FeCr2S2Se2 (C2/m), -1.6% equibiaxial strain in (001) by MACE-MPA-0 (machine-learned potential) → elastic strain energy 2.671 meV/atom, average of the two in-plane principal stresses (tension taken as positive) -1.492 GPa
G-phase Zr6Co7Al16, ε_[001] = -0.5%, uniaxial by DFT (PBEsol) → volume per atom 14.7 Å³/atom
SiGa (P6_3mc) by DFT (r2SCAN) → density of states within about 0.2 eV of the Fermi energy 0.383 states/eV per atom, ⟨vF⟩ 9.064 10⁵ m/s
Al2O3 (R-3) by DFT (LDA) → me* 0.40 m₀
WZrS3Se, 2D sheet, keeping the WMoS3Se lattice by DFT (PBE) → calculated bandgap 0.00 eV
Pb3Se2Te (Immm), ε_[010] = -0.8%, uniaxial by DFT (PBE) → volume per atom 31.6 Å³/atom
Sr2PbRuO6 (P4/mmm) by DFT (LDA) → density of states within about 0.2 eV of the Fermi energy 0.423 states/eV per atom, near-EF spin polarization -31.70 %, maximum atom-resolved spin moment 1.077 μB
VSn2PtS8, 2D sheet, +0.8% in-plane biaxial strain by DFT (LDA) → density of states within about 0.2 eV of the Fermi energy 0.299 states/eV per atom, near-EF spin polarization 89.12 %, maximum atom-resolved spin moment 0.838 μB, elastic strain energy 1.150 meV/atom, avg. in-plane σ2D (tension > 0) 0.723 N/m
Sb2SeTe2, 2D sheet, +1.6% in-plane biaxial strain by DFT (LDA) (remark: doubtful) → ionisation energy 5.19 eV
CuInW2O8 (P2) by DFT (PBEsol) → calculated bandgap 0.63 eV
HgS (P6_3mc) by Stillinger-Weber (force field) → volume per atom 25.1 Å³/atom; vs lab value: HgS (F-43m): volume = 25.05 Å³/atom (diffraction)
LiBaTiNbO6 (F-43m) by hybrid DFT (HSE06) → calculated bandgap 3.05 eV